Simulation summary

| compound | space group | case | method | remark | result | lab value |
|---|---|---|---|---|---|---|
| KFr3Br4 | Cmmm | - | DFT-r2SCAN | - | formation energy -2.0 eV/atom | - |
| Bi3PtNi | P21/m | +0.75% [001] uniaxial strain | DFT-r2SCAN | - | theoretical energy gap 0.0 eV | - |
| Cu6GaSb | Pmm2 | at 15 GPa | DFT-PBEsol | - | mean atomic volume 12 Å³ per atom | - |
| Pd3Ni3Ag2AuSn6 | R3 | +1% biaxial strain in the (10-10) plane | DFT-HSE06 | - | theoretical energy gap 0.0 eV | - |
| chalcopyrite AlAgS2 | I-42d | applied [110]–[001] shear of +4.5% | DD-RSH-CAM | doubtful: differences from other cells or methods may come from unequal k-meshes, smearings or other settings | theoretical energy gap 3.6 eV | AlAgS2 (I-42d): band gap = 3.19 eV (the energy of the direct band-edge exciton, at 300 K, by thermoreflectance spectroscopy, on a single crystal) |
| AgInO | Cmme | - | DFT-PBEsol | - | mean atomic volume 18 Å³ per atom | - |
| In3PtPd2Zr3 | P-62m | - | HISS | - | mean atomic volume 19 Å³ per atom | - |
| Ba2ScSnO6 | P4/mmm | P4/mmm order with 67% unlike pairs | DFT-HSE06 | doubtful: it includes the strain energy of another functional's geometry | ΔE relative to the Fm-3m configuration 9.878 meV/atom | - |
| Mo2W3Ta3 | Immm | -2.4% [001] uniaxial strain | DFT-r2SCAN | - | length of lattice vector a 3.222 Å; unit cell dimension b 4.605 Å; lattice parameter c 17.66 Å; ρ 16.30 g cm⁻³; average nearest-neighbor distance 2.703 Å; minimum first-shell coordination distance d_min of Ta 2.739 Å | - |
| Bi2MgO4 | C2/m | - | DFT-r2SCAN | - | formation energy -1.6 eV/atom | - |
| Pd3Pb2O5 | Cmmm | at 15 GPa | DFT-HSE06 | doubtful | N(E) within ~0.2 eV of E_F 0.077 states/eV per atom | - |
| Ti5SSe9 | P3m1 | - | HLE17 | - | theoretical energy gap 0.0 eV | - |